First-principles data

Formula & Space group & System & Functional & Remark & Result & lab value \\
\hline
rock salt NTi & No. 225 & external pressure of 6 GPa & PW91 & - & volume 9.4 Å³/atom & NTi (Fm-3m) at ambient pressure: volume 9.51 Å³/atom (diffraction) \\
AlBN$_{2}$ & No. 156 & biaxial ε$_{∥}$ = +2.4%, (10$\bar{1}$0) plane & PBEsol & - & shear modulus (Hill average) 128.5 GPa; Young's modulus (Hill average) 321.9 GPa; energy relative to the unstrained cell 15.72 meV/atom; mean in-plane stress, positive in tension 12.50 GPa; Poisson's ratio (Hill average) 0.253 & - \\
AlB2-type B$_{2}$Hf & No. 191 & external pressure of 2.5 GPa & PET-OMAD-S (machine-learned potential) & without LO-TO splitting & highest zone-center phonon 774 cm-1 & - \\
CuGaTi$_{2}$ & No. 139 & - & MACE-MPA-0 (machine-learned potential) & - & shear modulus (Hill average) 46.54 GPa; Young's modulus (Hill average) 122.2 GPa; elastic constant C11 152.3 GPa; elastic constant C12 70.19 GPa; elastic constant C13 97.79 GPa; elastic constant C33 145.8 GPa & - \\